Simulation summary

Compound & Symmetry & Theory & Remark & Result & observed \\
\hline
ScHfTa2C4 & P2/m & DFT (r2SCAN) & - & mean Bader charge on scandium atoms 1.72 e; mean Bader charge on hafnium atoms 2.04 e; mean Bader charge on tantalum atoms 2.09 e; mean Bader charge on carbon atoms -1.98 e & - \\
PrCm5N6 & C2/m & DFT (r2SCAN) & 4f levels left out & calculated E$_g$ (with SOC) 0.00 eV & - \\
SbSBr & No. 62 & r2SCAN+rVV10 & - & c-axis hole effective mass 0.87 m₀; m$_h$* along b 0.94 m₀; hole effective mass along the a axis 1.6 m₀ & - \\
γ-TiH & No. 131 & DFT (r2SCAN) & - & unscreened free-carrier plasma energy ħω_p 3.31 eV; minimum unscreened ħω_p over polarizations 2.53 eV; lowest plasmon frequency 5.55 eV; solar absorptance of an opaque sample 45 %; light transmittance τ$_v$ of a 10 nm layer 24 %; energy width ΔE of the hyperbolic window 0.00 eV & - \\
Rh6PtGa & C2/m & DFT (r2SCAN) & metallic, and in good metals electrons carry most of the heat & bulk-to-shear modulus ratio 2.33; longitudinal elastic wave velocity (v$_l$) 5.58 km s⁻¹; v$_t$ 2.92 km s⁻¹; mean acoustic wave velocity 3.27 km s⁻¹; Debye temperature T$_D$ 404 K; lower limit of lattice thermal conductivity 1.1 W m-1 K-1 & - \\
BaAlNbO5 & C2/c & DFT (r2SCAN) & - & bandgap pressure coefficient α$_P$ 25.9 meV/GPa; calculated band gap volume deformation potential -3.29 eV; calculated rate of change of the minimum vertical gap with the natural logarithm of volume -3.15 eV; B 127 GPa & - \\
Na$_4$Pt$_3$O$_8$ & No. 166 & hybrid DFT (HSE06) & - & calculated energy band gap 2.85 eV & - \\
Mn5Co & C2/m & DFT (r2SCAN) & - & 3d-projected electron count per Mn site in the occupied bands 5.6; centroid of the occupied Mn 3d PDOS (E$_F$ = 0) -3.42 eV; 3d-projected electron count per Co site in the occupied bands 7.8; centroid of the occupied Co 3d PDOS (E$_F$ = 0) -2.37 eV & - \\
HfFe4Ir & F-43m & DFT (r2SCAN) & - & ε$_1$ at 633 nm -5.2; imaginary dielectric function ε$_2$(633 nm) 30 & - \\
Nb4Ni2In5 & P2/m & DFT (r2SCAN) & - & imaginary part of the interband dielectric function at 3 eV 19; imaginary part of the interband dielectric function at 5 eV 12 & - \\
ZrTa$_2$Ir$_2$Ga$_2$ & No. 166 & DFT (r2SCAN) & - & mean Bader charge on zirconium atoms 1.41 e; mean Bader charge on tantalum atoms 1.46 e; mean Bader charge on iridium atoms -1.92 e; mean Bader charge on gallium atoms -0.25 e & - \\
Y$_3$FePt$_{12}$ & No. 123 & DFT (r2SCAN) & - & calculated E$_g$ (with SOC) 0.00 eV & - \\
Cr2GeS4 & Fd-3m & hybrid DFT (HSE06) & - & calculated energy band gap 0.11 eV & - \\
Pt$_4$Ga$_3$Ge & No. 6 & DFT (r2SCAN) & - & elastic stiffness constant C$_{11}$ 313 GPa; elastic stiffness constant C$_{12}$ 136 GPa; elastic stiffness constant C$_{13}$ 128 GPa; elastic stiffness constant C$_{22}$ 120 GPa; elastic stiffness constant C$_{23}$ 91.7 GPa; elastic stiffness constant C$_{33}$ 139 GPa & - \\
RbMnSbCl6 & P312 & r2SCAN+U+rVV10 & - & 5p-projected electron count per Sb site in the occupied bands 1.9; 3p-projected electron count per Cl site in the occupied bands 5.6; occupied Cl 3p band center relative to the valence band maximum -2.34 eV & - \\
Mg$_2$ZnBN$_3$ & No. 194 & DFT (r2SCAN) & - & incompressibility 119 GPa & - \\
KSrCrO$_4$ & No. 62 & r2SCAN+U & - & volume per atom 15.2 A^3/atom & - \\
LaRhPtIn & No. 164 & DFT (r2SCAN) & - & 5d-projected electron count per La site in the occupied bands 2.1; centroid of the occupied La 5d PDOS (E$_F$ = 0) -2.57 eV; 4f-projected electron count per La site in the occupied bands 0.2; centroid of the occupied La 4f PDOS (E$_F$ = 0) -1.92 eV; 4d-projected electron count per Rh site in the occupied bands 8.4; centroid of the occupied Rh 4d PDOS (E$_F$ = 0) -1.88 eV & - \\
potassium gold(III) chloride & P2$_{1}$/c & r2SCAN+rVV10 & - & volume per atom 26.9 A^3/atom & volume = 27.61 Å³/atom (diffraction) \\
inverse spinel MgFe$_2$O$_4$ & No. 91 & r2SCAN+U & - & E above hull 0.0 meV atom⁻¹; crystal density 4.52 g/cm3 & MgFe2O4 (cubic, Fd-3m): density = 4.5 g/cm³ \\
MgNbRu$_2$ & No. 123 & DFT (r2SCAN) & - & density of states at the Fermi energy 0.55 per eV per atom & - \\
Rb$_3$ScTa$_2$O$_8$ & No. 164 & DFT (r2SCAN) & - & valence-band separation E$_{v1}$ − E$_{v2}$ 0.00 eV & - \\
GeO$_2$N & No. 10 & r2SCAN+rVV10 & - & 4s-projected electron count per Ge site in the occupied bands 0.6; occupied Ge 4s band center relative to the valence band maximum -7.40 eV; 4p-projected electron count per Ge site in the occupied bands 1.0; occupied Ge 4p band center relative to the valence band maximum -4.21 eV; 2p-projected electron count per O site in the occupied bands 5.0; occupied O 2p band center relative to the valence band maximum -2.36 eV & - \\
Ca6Tl5Sn & Cmmm & DFT (r2SCAN) & - & 6s-projected electron count per Tl site in the occupied bands 1.7; centroid of the occupied Tl 6s PDOS (E$_F$ = 0) -6.64 eV; 6p-projected electron count per Tl site in the occupied bands 2.6; centroid of the occupied Tl 6p PDOS (E$_F$ = 0) -1.56 eV; 5s-projected electron count per Sn site in the occupied bands 1.7; centroid of the occupied Sn 5s PDOS (E$_F$ = 0) -7.11 eV & - \\
Sc2Mn4Co3C3 & C2/c & DFT (r2SCAN) & - & plasma frequency 1.41 eV; root-mean-square Fermi velocity 1.85 ×10⁵ m/s; bulk resistivity × electron mean free path 49.1 ×10⁻¹⁶ Ω m²; lowest plasma frequency ω$_p$ 0.67 eV; max. plasma freq. 1.75 eV; ρ × λ (best axis) 33.6 ×10⁻¹⁶ Ω m² & - \\
Cu$_3$PSe$_2$S$_2$ & No. 31 & DFT (r2SCAN) & - & DOS effective mass m$_d$* of the conduction band 0.31 m₀; N$_C$ (300 K) 4.4e+18 cm⁻³; energy difference between the first and second conduction bands 0.14 eV; effective mass of holes 0.91 m₀; valence-band density-of-states effective mass 1.5 m₀; hole effective density of states (Nv) at 300 K 4.8e+19 cm⁻³ & - \\
ordered Cd$_{0.5}$Zn$_{0.5}$Te$_{0.5}$Se$_{0.5}$ & No. 160 & r2SCAN+rVV10 & - & bulk-to-shear modulus ratio 2.77; longitudinal elastic wave velocity (v$_l$) 3.73 km s⁻¹; v$_t$ 1.84 km s⁻¹; mean acoustic wave velocity 2.06 km s⁻¹; Debye temperature T$_D$ 202 K; lower limit of lattice thermal conductivity 0.44 W m-1 K-1 & - \\
Sr2In3Sn3 & Pmmm & DFT (r2SCAN) & - & 450 nm reflectance 77 %; 550 nm reflectance 76 %; 633 nm reflectance 78 %; 650 nm reflectance 78 % & - \\
CuSeF$_6$ & No. 2 & DFT (r2SCAN) & - & incompressibility 26 GPa & - \\
C16H12CoN2O6 & P21/c & r2SCAN+rVV10 & - & principal component of the electric field gradient at the nitrogen site -7.94 ×10²¹ V/m²; (V$_{xx}$ − V$_{yy}$)/V$_{zz}$ at the N site 0.05; N quadrupolar coupling constant C$_Q$ (absolute value) 3.93 MHz; highest NQR transition frequency for N 3.00 MHz; principal component of the electric field gradient at the cobalt site 10.4 ×10²¹ V/m²; (V$_{xx}$ − V$_{yy}$)/V$_{zz}$ at the Co site 0.72 & - \\
HfTiMoAl & No. 99 & DFT (r2SCAN) & - & mean atoms-in-molecules (AIM) basin volume for Hf 16.0 Å^3; mean atoms-in-molecules (AIM) basin volume for Ti 11.5 Å^3; mean atoms-in-molecules (AIM) basin volume for Mo 22.1 Å^3; mean atoms-in-molecules (AIM) basin volume for Al 19.9 Å^3 & - \\
Zr$_2$PdZn & No. 123 & DFT (r2SCAN) & - & unscreened free-carrier plasma energy ħω_p 4.38 eV; minimum unscreened ħω_p over polarizations 4.21 eV; lowest plasmon frequency 13.91 eV; quasi-static Q$_{LSPR}$ (−ε$_1$/ε$_2$) at 633 nm 0.33; solar absorptance of an opaque sample 40 %; light transmittance τ$_v$ of a 10 nm layer 27 % & - \\